Simulation summary

triclinic MgMnB$_2$O$_5$ in P-1, No. 2 by r2SCAN+U -> largest atomic moment 4.14 μB, magnetisation 0.00 T, lead of parallel spins over the best other order -14 meV per magnetic atom
monoclinic CuFe$_2$O$_4$ in P2$_1$/m, No. 11 by r2SCAN -> largest atomic moment 3.74 μB, magnetisation 0.16 T, lead of parallel spins over the best other order -188 meV per magnetic atom [experimental value: CuFe2O4 (tetragonal spinel, I41/amd): saturation magnetisation = 0.17 T]
tetragonal Ac$_2$V$_2$O$_3$Te$_2$ in I4/mmm, No. 139 by r2SCAN -> largest atomic moment 2.03 μB, magnetisation 0.00 T, lead of parallel spins over the best other order -303 meV per magnetic atom
Cu2CoSiS4 in I-42m by PBE -> largest atomic moment 2.01 μB, magnetisation 0.00 T, size of the spin polarisation at Fermi level 0.0 %, lead of parallel spins over the best other order -48 meV per magnetic atom
trigonal LiMnTiCl$_6$ in P312, No. 149 by r2SCAN+U+rVV10 -> largest atomic moment 4.47 μB, magnetisation 0.00 T, lead of parallel spins over the best other order -0.7 meV per magnetic atom
monoclinic Y$_4$MnFe$_3$O$_{12}$ in P2$_1$/c, No. 14 by HSE06 -> largest atomic moment 3.97 μB, magnetisation 0.00 T, lead of parallel spins over the best other order -232 meV per magnetic atom
cubic FeBe$_4$Al in F-43m, No. 216 by PBE -> largest atomic moment 0.74 μB, magnetisation 0.17 T, size of the spin polarisation at Fermi level 65 %, lead of parallel spins over the best other order 10 meV per magnetic atom
cubic MnNi$_2$Be in Fm-3m, No. 225 by r2SCAN -> largest atomic moment 3.42 μB, magnetisation 1.35 T, size of the spin polarisation at Fermi level 19 %, lead of parallel spins over the best other order 101 meV per magnetic atom
FeGe3O8 in Cmmm by r2SCAN+U -> largest atomic moment 1.78 μB, magnetisation 0.00 T, lead of parallel spins over the best other order -5 meV per magnetic atom
tetragonal HfFe$_2$Be in I4/mmm, No. 139 by r2SCAN -> largest atomic moment 2.22 μB, magnetisation 0.00 T, size of the spin polarisation at Fermi level 0.0 %, lead of parallel spins over the best other order -12 meV per magnetic atom
cubic GdCu$_4$In in F-43m, No. 216 by r2SCAN+rVV10 -> largest atomic moment 7.06 μB, magnetisation 0.00 T, size of the spin polarisation at Fermi level 0.0 %, lead of parallel spins over the best other order -6 meV per magnetic atom [experimental value: ordered moment = 6.9 μB (for Gd, 2 K, hot-neutron powder diffraction)]
cubic CsCrCl$_3$ in Pm-3m, No. 221 by r2SCAN+rVV10 -> largest atomic moment 3.55 μB, magnetisation 0.37 T, size of the spin polarisation at Fermi level 100 %, lead of parallel spins over the best other order 35 meV per magnetic atom [experimental value: CsCrCl3 (phase not stated): ordered moment = 3.2 μB (for Cr, neutron diffraction)]
triclinic U$_2$TaWN$_6$ in P-1, No. 2 by r2SCAN -> largest atomic moment 1.42 μB, magnetisation 0.00 T, size of the spin polarisation at Fermi level 0.0 %, lead of parallel spins over the best other order -8.4 meV per magnetic atom
triclinic Na$_4$VO$_4$ in P-1, No. 2 by r2SCAN -> largest atomic moment 0.68 μB, magnetisation 0.00 T, lead of parallel spins over the best other order -2 meV per magnetic atom
orthorhombic YbNiAl$_2$ in Cmcm, No. 63 by r2SCAN (remark: the magnetic order is undecided) -> largest atomic moment 0.29 μB, magnetisation 0.00 T, size of the spin polarisation at Fermi level 0.0 %, lead of parallel spins over the best other order 0.0 meV per magnetic atom
orthorhombic Fe$_2$V$_3$O$_8$ in Cmc2$_1$, No. 36 by r2SCAN+U -> largest atomic moment 3.78 μB, magnetisation 0.00 T
tetragonal Mn$_3$RuC in P-4m2, No. 115 by r2SCAN -> largest atomic moment 2.80 μB, magnetisation 0.00 T, size of the spin polarisation at Fermi level 0.0 %, lead of parallel spins over the best other order -191 meV per magnetic atom
FeGaAs2O8 in P2/m by r2SCAN+U -> largest atomic moment 3.98 μB, magnetisation 0.00 T, lead of parallel spins over the best other order -8 meV per magnetic atom
cubic VFe$_2$Co in F-43m, No. 216 by r2SCAN -> largest atomic moment 2.97 μB, magnetisation 1.42 T, size of the spin polarisation at Fermi level 56 %, lead of parallel spins over the best other order 113 meV per magnetic atom
NiCrVO5 in C2/c by r2SCAN+U (remark: the magnetic order is undecided) -> largest atomic moment 2.39 μB, magnetisation 0.00 T, lead of parallel spins over the best other order -19 meV per magnetic atom
monoclinic FeRuO$_3$F$_2$ in C2, No. 5 by r2SCAN -> largest atomic moment 3.63 μB, magnetisation 0.00 T, lead of parallel spins over the best other order -36 meV per magnetic atom
Hf2V3Zn in P63/mmc by r2SCAN -> largest atomic moment 1.19 μB, magnetisation 0.06 T, size of the spin polarisation at Fermi level 6 %, lead of parallel spins over the best other order -10 meV per magnetic atom
Y3Sc2Sn3 in P63/mcm by r2SCAN (remark: the magnetic order is undecided) -> largest atomic moment 0.15 μB, magnetisation 0.04 T, size of the spin polarisation at Fermi level 18 %, lead of parallel spins over the best other order 3 meV per magnetic atom
monoclinic CsMoF$_4$ in C2, No. 5 by r2SCAN -> largest atomic moment 1.18 μB, magnetisation 0.00 T, lead of parallel spins over the best other order -179 meV per magnetic atom